First-principles data

Cu2Ti3O8 (space group C2/m, #12), neutral titanium-site vacancy (VTi) (site 1 of 2), simulation box of 26 atoms; M08-SO (remark: not the ground state; doubtful); theoretical maximum bandgap in the neighbourhood of the Fermi energy 4.099 eV
SrRuCoO6 (space group P312, #149); HSE06 (remark: doubtful); theoretical maximum bandgap in the neighbourhood of the Fermi energy 0.901 eV; theoretical energy gap between occupied and unoccupied states 0.901 eV
CsRbAg2HfSe4 (space group P2, #3), neutral silver-site vacancy (VAg) (site 2 of 2), simulation box of 36 atoms; r²SCAN+D3(BJ); theoretical maximum bandgap in the neighbourhood of the Fermi energy 2.295 eV; theoretical energy gap between occupied and unoccupied states 0.000 eV
ferroelectric LiNbO3 (space group R3c, #161), calcium-on-niobium substitution (CaNb), 1 out of 8; DD-RSH-CAM (remark: doubtful); theoretical maximum bandgap in the neighbourhood of the Fermi energy 4.066 eV; vs expt.: undoped LiNbO3 (R3c): optical gap 3.91 eV (UV absorption edge at an absorption coefficient of 20 cm-1)